First-principles data

crystal & space group & case & functional & bulk modulus [GPa] & expt. \\
\hline
TaNiSi₂ & I4/mmm, No. 139 & - & PET-OMat-S (machine-learned potential) & 164 & - \\
magnesium bismuthide & P3̄m1, No. 164 & on the lattice of Mg3Sb2 & DFT (PBEsol) & 53 & unstrained Mg3Bi2 (trigonal CaAl2Si2-type, P-3m1): bulk modulus = 37 GPa (300 K, equation of state fit to powder XRD) \\